Computed values

- MgSiN2(11-20) slab [P3m1, no. 156], 6.2 Å film: PBE0@PBE calculated minimum direct band gap 3.859 eV; vs measured: MgSiN2 (Pna21): smallest direct gap = 6.35 eV (film, optical transmittance)
- Al3P2As(0 1 0) slab [Imm2, no. 44], 5.9 Å film: r2SCAN meta-GGA calculated minimum direct band gap 0.869 eV